When CsBaSrO6I (R3) is calculated with DFT (PBEsol), the Hill-averaged shear modulus GH is 21.72 GPa, the E_VRH is 56.89 GPa, the elastic tensor component C11 is 78.59 GPa, the elastic tensor component C12 is 22.39 GPa, the elastic tensor component C13 is 39.11 GPa and the elastic tensor component C33 is 98.83 GPa.
We ran hybrid DFT (HSE06) on Al4PBiSb2 (P-4m2) and found that its ΘD (elastic) is 303.1 K.
When Hf3Sn2S5Se5 (P3m1) is calculated with r2SCAN+rVV10, the calculated Eg (direct) is 1.569 eV.
When ScAlSi (I4/mmm) (fixed ScAlGe cell) is calculated with DFT (PBEsol), the e-ph resistivity at room temperature (I ∥ ab) is 23.51 μΩ·cm, the e-ph resistivity at room temperature (I ∥ c) is 24.05 μΩ·cm, the λe-ph is 0.378 and the mean free path of electrons at room temperature is 6.832 nm.
We ran hybrid DFT (HSE06) on Al5PSb4 (R3m) and found that its calculated band gap Eg is 0.93 eV.
We ran PET-OMAD-S (machine-learned potential) on Ga6AlP3Bi4 (R3m) (remark: without LO-TO splitting) and found that its highest Γ-point phonon frequency is 348 cm⁻¹.
When Cs2SrF4 (I4/mmm) (-1% biaxial strain in the (001) plane) is calculated with HISS+SOC, the lowest optical-branch frequency at the BZ center (negative for an imaginary mode) is 30.46 cm⁻¹.
When Mg5PdZn (P4/mmm) is calculated with DFT (r2SCAN), the heat of formation is -0.22 eV atom⁻¹.
When VTe2 (C2/m) is measured, the volume is 24.47 Å³/atom (diffraction). We ran rVV10 on vanadium ditelluride (P-3m1) and found that its average volume per atom is 26.6 Å³ per atom.
When InGaAlAs3 (P3m1) is calculated with DFT-LDA (remark: doubtful: it includes the strain energy of another functional's geometry), the heat of formation is -0.33 eV atom⁻¹.
When LiFeO6Cl (P312) is calculated with r2SCAN+rVV10, the magnetic moment is 0.22 μ_B/atom.
When TiMoGeC3 (P3m1) is calculated with DFT (r2SCAN), the heat of formation is 0.15 eV atom⁻¹.